Calculations on a (1 1 0) slab of CoCu₂ (space group I4/mmm) (8.7 Å slab) with PBEsol yield a nearest-neighbor distance averaged over all atoms of 2.416 Å, a vertical distance between the film's topmost and bottommost nuclei of 6.965 Å and a shortest interatomic distance of 2.313 Å. Calculations on the (001) surface of Ag (space group Fm-3m) (12.4 Å film) with PBEsol (remark: doubtful: it includes the strain energy of another functional's geometry) yield a surface energy γ of 1.1 J/m2. As measured, Ag (Fm-3m) has a mean surface energy of 1.12 J/m² (at the melting point). With PET-MAD-S 1.6 (machine-learned potential), we obtain for CsYHgSe₃ (space group Cmcm) a cell volume per atom of 32 Å3/atom. When it is measured, the volume is 30.65 Å³/atom (153 K, diffraction). Calculations on a sheet of TiW2SSe5 with PET-OMAD-S (machine-learned potential) yield a mixing enthalpy ΔH_mix with respect to Ti₃SSe₅ and W₃SSe₅ in the same 2D structure of 4.264 meV/atom. Calculations on B₈N₇P (space group Pm) with revPBE (remark: doubtful: the average over energy may be far from the value at the Fermi level itself, and can even change the other way) yield a DOS near E_F (about ±0.4 eV) of 0.005 states/eV per atom. Calculations on Y₃ScGaInN₆ (space group Cm) with PET-MAD-S 1.6 (machine-learned potential) yield a cell volume per atom of 13 Å3/atom. With r2SCANh, we obtain for a P(S) center in wurtzite CdS (space group P6₃mc) (+0.75% biaxial strain in the (0001) plane, 1/18 doping) a calculated largest eigenvalue gap in the neighborhood of the Fermi level of 1.295 eV, a calculated energy gap between occupied and unoccupied states of 0.504 eV, a total magnetic moment per cell of 1 μ_B and a maximum local spin moment of 0.227 μ_B. In experiments on undoped CdS (wurtzite, P63mc), the band gap is 2.5 eV (bulk). Calculations on a (0 1 0) slab of MnFe₂Co (space group Imm2) (8.1 Å slab) with PBE yield a nearest-neighbor distance averaged over all atoms of 2.406 Å, a vertical distance between the film's topmost and bottommost nuclei of 6.202 Å and a shortest interatomic distance of 2.372 Å. Calculations on Sb3GaSe4Te2 (space group Cm) with LDA (remark: doubtful: it includes the strain energy of another functional's geometry) yield an enthalpy of formation of -0.2 eV/atom. Calculations on Cd4ZnTe5 (space group R3m) with bond-order (force field) yield a compression modulus of 40 GPa. With LAK, we obtain for a 2D form of Ge₂SeS (remark: doubtful: it includes the strain energy of another functional's geometry) an enthalpy of formation of -0.1 eV/atom. With PBE, we obtain for Zn₂SnGeN₄ (space group Pc) a cell volume per atom of 13 Å3/atom.